Calculated properties

Q: What does PBE+D3(BJ) give for Hf3V2Se8Te2 [P3m1] (-0.75% [1-100] uniaxial strain)?
A: The mean transverse strain is 0.188 %.

Task: estimate the r2SCAN result for rock salt BaS [Fm-3m].
Answer: volume 33 Å³ per atom
Measurements on it find a volume of 32.58 Å³/atom (diffraction).

Task: estimate the PBEsol result for ordered Sc0.5In0.5N [C2/m].
Answer: volume 12 Å³ per atom

Task: estimate the PET-OMAD-S (machine-learned potential) result for InGa2P2Sb [P3m1] (remark: without LO-TO splitting).
Answer: top optical phonon 341 cm⁻¹

Task: estimate the LDA result for LiNi6P4 [P-6m2].
Answer: volume 11 Å³ per atom

Q: What does PBE give for YScTa2O8 [C2] (+6.75% shear, axes [100] and [010])?
A: The calculated band gap is 3.9 eV.

Task: estimate the PBE result for Ga3Al4As7 [R3m] (ordering with R3m symmetry, 29% of pairs unlike).
Answer: lattice constant a 4.059 Å, lattice constant c 69.54 Å, density 4.225 g/cm³ and mean distance to the nearest neighbour 2.483 Å

Q: What does PBE give for DyNi9P2 [I41/amd]?
A: The volume is 12 Å³ per atom.

Q: What does r2SCAN give for ordered Mg0.5Zn0.5O [Cm] (+1% (100) biaxial strain)?
A: The mean electron mass is 0.30 electron masses.

Q: What does PBEsol give for ordered In0.5Ga0.5AlO3 [Cm] (+3% (010) biaxial strain)?
A: The lattice constant a is 12.69 Å, the lattice constant b is 3.021 Å, the lattice constant c is 6.068 Å, the density is 4.909 g/cm³, the mean distance to the nearest neighbour is 1.873 Å and the shortest distance from O to its first shell of neighbours is 1.787 Å.

Q: What does revPBE+D3(BJ) give for Al [Fm-3m]?
A: The density of states within about 0.2 eV of the Fermi level is 0.364 states/eV per atom, the mean Fermi velocity is 14.84 10⁵ m/s, the shear modulus (Hill average) is 48.63 GPa, the Young's modulus (Hill average) is 124.7 GPa, the elastic constant C11 is 152.9 GPa and the elastic constant C12 is 66.78 GPa.
Experiment gives it a shear modulus of 25 GPa (fcc, 298 K), a Young's modulus of 70 GPa (fcc), a C11 of 107 GPa (cubic, single crystal, 298 K) and a C12 of 62 GPa (fcc).

Task: estimate the PBEsol result for In2GaAlS5O [Cm] (-2.4% uniaxial strain along [010]).
Answer: mean electron mass 0.19 electron masses